LiBaGaF6 (space group P-31c), +0.5% uniaxial strain along [0001] by PBE → calculated band-gap energy 6.16 eV
Al4CdO7 (space group C2/c), +1.2% uniaxial strain along [100] by PBEsol → calculated band-gap energy 3.23 eV
ordered Hg0.5Cd0.5S0.5Te0.5 (space group P-4m2) by r²SCAN → calculated band-gap energy 0.15 eV
Pb2Sr2O3S (space group Fmm2), +1.6% biaxial strain in the (001) plane, other dimensions held by HSE06@PBE → calculated band-gap energy 1.23 eV
ordered HgTe0.5S0.5 (space group P4/mmm), at 1 GPa by LDA → calculated band-gap energy 0.00 eV
Hf2PbBaO6 (space group P4/mmm), at 7.5 GPa by PBEsol → calculated band-gap energy 3.55 eV
In7AlN8 (space group Pm) by HSE06 → calculated band-gap energy 1.02 eV
monoclinic strontium zinc tungstate, +1.5% uniaxial strain along [010] by GLLB-SC → calculated band-gap energy 5.09 eV
RuCeSi (space group P4/nmm) by PBEsol → calculated band-gap energy 0.00 eV; vs experimental value: band gap 0 eV (a metal, no gap)
SnHfSi2O8 (space group P2) by r²SCAN → calculated band-gap energy 4.33 eV
ReMo2S5Se, nanosheet by PBEsol → calculated band-gap energy 0.00 eV
Sb2Te3 (space group Pnma) by HSE06@PBE (remark: doubtful) → calculated band-gap energy 0.66 eV; vs experimental value: Sb2Te3 (phase not stated): band gap 0.3 eV (approximate value, p-type)
Li7AuO4 (space group R-3m) by GLLB-SC → calculated band-gap energy 4.87 eV
PtCu5Sn6 (space group C2/m), +2% biaxial strain in the (001) plane by PBEsol → calculated band-gap energy 0.00 eV
AlRu2Ti (space group P4/mmm), +3% uniaxial strain along [001] by PBE+SOC → calculated band-gap energy 0.00 eV
ordered HfSi1.5Ge0.5C2 (space group R3m), +3% biaxial strain in the (0001) plane, other dimensions held by PBE → calculated band-gap energy 0.00 eV
cubic HfO2 (space group Fm-3m) by PBE0@PBE → calculated band-gap energy 6.32 eV; vs experimental value: HfO2 (monoclinic, P21/c): band gap 5.8 eV
Sr2IrO4 (distrontium iridium tetroxide) (space group I4/mmm), at 6 GPa by r2SCAN+rVV10 → calculated band-gap energy 0.00 eV; vs experimental value: Sr2IrO4 (layered perovskite, K2NiF4 type, I41/acd) at ambient pressure: band gap 0.7 eV (77 K, scanning tunnelling spectroscopy)
rock-salt germanium monosulfide (space group Fm-3m), at 15 GPa by LDA → calculated band-gap energy 0.00 eV; vs experimental value: GeS (phase not stated) at ambient pressure: band gap 1.65 eV (indirect, bulk)
Ga6P5As (space group C222) by PBEsol → calculated band-gap energy 1.36 eV
HfTlAlBi2 (space group P-4m2) by PBE → calculated band-gap energy 0.00 eV
ordered Mg0.5Zn0.5Se (space group P3m1) by HSE06@PBE → calculated band-gap energy 2.74 eV
ordered Mg0.2Zn0.8O (space group I-4) by HSE06@PBE → calculated band-gap energy 2.96 eV; vs experimental value: Mg0.2Zn0.8O (wurtzite, P63mc): band gap 3.58 eV (film, 300 K, UV-Vis transmittance and reflectance)
cubic perovskite LAO, +3% biaxial strain in the (111) plane by HSE06 → calculated band-gap energy 4.62 eV; vs experimental value: unstrained LaAlO3 (perovskite, R-3c): band gap 5.6 eV
wurtzite MgS (space group P63mc), -0.8% biaxial strain in the (0001) plane by PBE0@PBE → calculated band-gap energy 5.29 eV
zinc-blende SiGe (space group F-43m) by LDA (VWN) → calculated band-gap energy 0.47 eV; vs experimental value: Si0.5Ge0.5 (alloy, amorphous): optical gap 1.45 eV (film, hydrogenated a-Si,Ge:H, about 50 at.% Ge, glow discharge, Tauc plot)
ordered LiTa0.5Nb0.5O3 (space group R3), +2.4% biaxial strain in the (0001) plane, other dimensions held by HSE06 → calculated band-gap energy 4.94 eV
ordered GaSe0.125S0.875 (space group P3m1), at 0.5 GPa by PBE0@PBE → calculated band-gap energy 2.76 eV
GaZnY6C2 (space group Fm-3m) by LDA → calculated band-gap energy 0.00 eV
ordered Hf0.25Zr0.25Ti0.5O2 (space group Pmm2), +1.2% uniaxial strain along [001] by r2SCAN+SOC → calculated band-gap energy 2.51 eV
TiSSe (space group P3m1), on the lattice of ZrSSe by vdW-DF-cx → calculated band-gap energy 0.22 eV
Si5CGe4 (space group R3m), +2% biaxial strain in the (0001) plane by GFN1-xTB (tight binding) → calculated band-gap energy 0.00 eV